First-principles data

GGA-PBEsol run on C54 TiSi2(001) (space group #70), film thickness 8.5 Å finished: average nearest-neighbor distance ⟨dNN⟩ = 2.501 Å, slab thickness between the outermost nuclei = 6.396 Å, shortest interatomic distance = 2.477 Å
GGA-PBEsol run on trigonal Mo1 W2 (space group #164) finished: a = 4.451 Å, c = 2.724 Å
HSE06@PBE run on 4H-PbI2 (space group P63mc), sheet, 1 layer finished: EA = 3.5 eV
LDA run on rhombohedral Si1 Sn1 (space group #166) finished: mean density of states in a window of roughly ±0.4 eV centred on EF = 0.247 states/eV per atom
revTPSS run on Sc2Y3AlN6 (space group P2/m) finished: calculated HOMO-LUMO energy gap ΔEHL = 0.193 eV
r²SCAN+D3(BJ)-ATM run on orthorhombic N3 Sc2 Y1 (space group #63) finished: volume per atom = 12 Å³ per atom
PET-OMAD-S (machine-learned potential) run on C1 Hg1 Se1 Si1, neutral Si vacancy in a sheet, +1.5% equibiaxial in-plane strain on a 36-atom cell, with the pure elements as reservoirs finished: defect formation enthalpy ΔHf = 0.5 eV
MS2 run on CuSn4 (space group Ccce), (110) surface, 5.5 Å film finished: electron work function = 4.4 eV
GGA-PBEsol run on orthorhombic Si4 Ta1 Zr1(110) (space group #22), film thickness 8.5 Å finished: surface energy γ = 2.5 J/m2
PBE+D3 run on trigonal Cd1 S2 Zn1(11-20) (space group #156), film thickness 3.9 Å finished: calculated smallest direct gap = 2.724 eV
GGA-PBEsol run on Ti2NbCN2 (space group Immm), (001) surface, 18.3 Å film finished: average nearest-neighbor distance ⟨dNN⟩ = 2.104 Å, slab thickness between the outermost nuclei = 16.68 Å, shortest interatomic distance = 2.019 Å
HSE06 run on cubic Au2 K1 Rb1(110) (space group #225), film thickness 8.7 Å finished: E_vac − E_VBM = 3.7 eV
LAK run on Pb2SSe (space group R-3m), (11-20) surface, 8.5 Å film (remark: doubtful: it includes the strain energy of another functional's geometry) finished: surface energy γ = 0.2 J/m2
r²SCAN run on orthorhombic Ge1 O8 Si2 Sn1 (space group #44) finished: Ge–neighbour distance averaged over the 6 closest atoms = 1.896 Å
GGA-PBEsol run on Si4Ge3C (space group P-43m) finished: mean density of states in a window of roughly ±0.4 eV centred on EF = 0.112 states/eV per atom, energy relative to the composition-weighted average of SiC and SiGe in their F-43m forms = 259.4 meV atom⁻¹
GGA-PBEsol run on tetragonal C2 Hf1 Ti1 (space group #123) finished: a = 3.170 Å, c = 4.468 Å, theoretical density = 9.259 g/cm3, average nearest-neighbor distance ⟨dNN⟩ = 2.234 Å, shortest interatomic distance = 2.234 Å
r²SCAN+rVV10 run on trigonal Au1 Ga1 Sb2 Te5 (space group #156) finished: mean density of states in a window of roughly ±0.4 eV centred on EF = 0.376 states/eV per atom
PET-MAD-S 1.6 (machine-learned potential) run on galena (PbS) (space group #225), neutral Li interstitial defect, Pb-rich limit, 32-atom supercell finished: defect formation enthalpy ΔHf = -0.6 eV
GGA-PBE run on Cd4SSeTe2 (space group R3m), neutral Te-on-S antisite, 32-atom cell, from the pure elements (remark: doubtful: it includes the strain energy of another functional's geometry) finished: defect formation enthalpy ΔHf = 0.4 eV
r²SCAN run on monoclinic Ge1 Hf2 O8 Si1 (space group #12) finished: electron effective mass m* = 0.43 m₀
GGA-PBEsol run on HgS (space group P63mc) finished: a = 4.165 Å, c = 20.39 Å
PW91 run on chalcopyrite MgSiN2(110), film thickness 4.9 Å (remark: doubtful: it includes the strain energy of another functional's geometry) finished: surface energy γ = 2.0 J/m2
AM05 run on monoclinic C1 Ge10 Si1 Sn4 (space group #6) finished: volume per atom = 24 Å³ per atom
LDA run on CaI2 (space group Pnnm), (001) surface, 9.1 Å film finished: E_vac − E_VBM = 6.2 eV
GGA-PBEsol run on BaSbBr (space group Fdd2), (010) surface, 12.8 Å film finished: average nearest-neighbor distance ⟨dNN⟩ = 2.991 Å, slab thickness between the outermost nuclei = 10.00 Å, shortest interatomic distance = 2.738 Å
optB88-vdW run on delta-TiH2(111), film thickness 5.1 Å finished: electron work function = 4.4 eV
GGA-PBEsol run on tetragonal Mo1 O6 W1 (space group #99), F dopant on an O site (next to 1 Mo), 1-in-24 replacement (remark: doubtful) finished: net μ_spin per cell = 0.332 μB, largest on-site spin moment = 0.048 μB
HSE06@PBE run on tetragonal Ge1 O4 Si1(100) (space group #113), film thickness 6.5 Å finished: calculated bandgap = 4.9 eV
GGA-PBE run on orthorhombic Nb1 Si8 Ti2 V1 (space group #21) finished: volume per atom = 14 Å³ per atom
GGA-PBEsol run on chalcopyrite MgSiAs2 (space group I-42d) finished: a = 5.935 Å, c = 10.62 Å, theoretical density = 3.591 g/cm3, average nearest-neighbor distance ⟨dNN⟩ = 2.425 Å, shortest interatomic distance = 2.361 Å [expt.: a = 5.908, c = 10.6 Å]
MACE-MPA-0 (machine-learned potential) run on Ga4Al3As7 (space group R3m), Si substituting for Al (site 2 of 3), 1 in 9 finished: substitution energy E_sub = 1.1 eV
MACE-MPA-0 (machine-learned potential) run on monoclinic Al2 Co1 Ru1(001) (space group #4), film thickness 4.7 Å finished: surface energy γ = 1.7 J/m2